Simulation summary

formula & symmetry & system & method & remark & result & observed \\
\hline
AgZn4Te4Br & R3m & - & r²SCAN+rVV10 & - & atomic volume 28.4 A^3/atom & - \\
RbPb2Ta3O10 & Amm2 & - & r²SCAN & or more & heaviest principal electron mass 50 m_e; m$_{h}$* along the heaviest direction 50 m_e & - \\
Li$_{2}$Ti$_{4}$N$_{5}$ & C2/m & - & r²SCAN & - & atomic volume 10.3 A^3/atom & - \\
ScAuBe & P$\bar{6}$2m & - & r²SCAN & - & calculated bandgap 0.00 eV & - \\
Ir$_{3}$S$_{8}$ & R$\bar{3}$ & - & r²SCAN & - & density ρ 7.53 g/cm³; energy relative to competing phases -13 meV/atom; cohesive energy of the solid 4.53 eV atom⁻¹ & - \\
Cs3AuCN2 & Pmmm & - & r²SCAN+rVV10 & - & heat of formation -0.51 eV atom⁻¹ & - \\
Pb$_{3}$(AsO$_{4}$)$_{2}$ & P2$_{1}$/c & - & r²SCAN+rVV10 & - & atomic volume 14.9 A^3/atom & volume = 15.04 Å³/atom (diffraction) \\
KTiF$_{5}$ & C2/c & - & r²SCAN & - & total magnetic moment per atom 0.00 Bohr magnetons per atom & - \\
YFe$_{2}$SiC & Cmcm & - & PBEsol & - & atomic volume 12.7 A^3/atom & - \\
NaSrTi$_{2}$VSiO$_{10}$ & C2 & - & r²SCAN & - & K$_{0}$ 98 GPa & - \\
Y$_{2}$O$_{2}$(O$_{2}$) & C2/m & gap: HSE06, wavelength: 589, thickness: 500 & r²SCAN+rVV10 with independent particles and HSE06's gap, where absorption reaches 1 per μm & by direct transitions alone, 0.25 eV above the indirect gap & photon energy at α = 1 × 10⁴ cm⁻¹ 5.99 eV & - \\
RhAgRb2I6 & P-3m1, no. 164 & - & r²SCAN+rVV10 & - & calculated bandgap 0.90 eV & - \\
Bi(NH$_{2}$)S & Immm & - & optB86b-vdW & - & heat of formation -0.19 eV atom⁻¹ & - \\
SbTeI & R3m & - & HSE06+D3 & - & high-frequency relative permittivity 12.61; lowest optical phonon frequency at Γ 72 cm^-1; highest zone-centre vibrational frequency including the LO shift 198 cm^-1 & - \\
Zr5AlSn3 & P63/mcm & - & r²SCAN & - & density ρ 7.19 g/cm³; energy relative to competing phases -23 meV/atom; cohesive energy of the solid 5.30 eV atom⁻¹; total DOS at the Fermi energy 0.64 per eV per atom & - \\
K$_{2}$LuF$_{5}$ & Cmcm & - & r²SCAN+rVV10 & - & atomic volume 16.2 A^3/atom & - \\